RbSn2As3O12 (R-3, no. 148)
functional: MACE-MPA-0 (machine-learned potential)
E_form: -1.61 eV per atom

PbGeO3 (Cm), +1% uniaxial strain along [100]
functional: PET-OMAD-S (machine-learned potential)
E_strained − E_unstrained: 0.121 meV/atom
σ_uniaxial (tensile > 0): 0.252 GPa

DyFePt4 (P-6m2)
functional: PBE
computed band-gap energy: 0.00 eV

HgPNI2 (Amm2, no. 38)
functional: optB88-vdW
average volume per atom: 33.1 Å³ per atom

4H-Ge (P6_3/mmc, no. 194), +2.25% biaxial strain in the (0001) plane
functional: PBE+rVV10L
remark: without LO-TO splitting
highest phonon wavenumber at q = 0 (without LO–TO splitting): 261 cm^-1
experiment: unstrained Ge (Fd-3m): highest zone-centre phonon = 301 cm⁻¹ (Raman spectroscopy)

In4PAs3 (Amm2, no. 38)
functional: HSE06
computed band-gap energy: 0.88 eV

Hf2N2S (Immm, no. 71)
functional: GW (G₀W₀@PBEsol)
computed band-gap energy: 2.99 eV

CoPtAl2 (P4/mmm, no. 123)
functional: PET-OMat-S (machine-learned potential)
average volume per atom: 13.2 Å³ per atom

beta-Zr2N2S
functional: r2SCAN
lowest zone-center optical phonon frequency (negative if imaginary): 71.21 cm^-1
one-third of the trace of the high-frequency dielectric tensor: 8.586
mean long-wavelength refractive index: 2.930

hexagonal LaCl3 (P63/m), -2.4% biaxial strain in the (0001) plane
functional: PBE
remark: without LO-TO splitting
highest phonon wavenumber at q = 0 (without LO–TO splitting): 249 cm^-1
experiment: unstrained LaCl3 (P63/m): highest zone-centre phonon = 217 cm⁻¹ (Raman scattering)

GaSb (Cmcm, no. 63), at 2 GPa
functional: PET-OMAD-S (machine-learned potential)
relative enthalpy ΔH vs. the R-3m polymorph: -121.8 meV/atom

Pt2SSe3, free-standing 2D crystal
functional: r2SCAN
remark: doubtful
valence band maximum below the vacuum level: 5.91 eV

Pb4SSe3 (Pmm2, no. 25)
functional: rev-vdW-DF2
D_calc: 7.947 g/cc
mean nearest-neighbour distance: 3.015 Å
a-axis lattice constant: 4.320 Å
b: 12.27 Å
c lattice constant: 4.326 Å
Pb-site bond length averaged over the 3 nearest neighbours: 3.028 Å

MoNiP2 (P-3m1, no. 164)
functional: PET-OMat-S (machine-learned potential)
lowest zone-center optical phonon frequency (negative if imaginary): 153.1 cm^-1

FeB-type TiSi (Pnma, no. 62), +3% biaxial strain in the (001) plane
functional: PBEsol
average volume per atom: 15.2 Å³ per atom

hcp Y (P6_3/mmc, no. 194), +1.5% uniaxial strain along [11-20]
functional: LDA
remark: without LO-TO splitting
highest phonon wavenumber at q = 0 (without LO–TO splitting): 155 cm^-1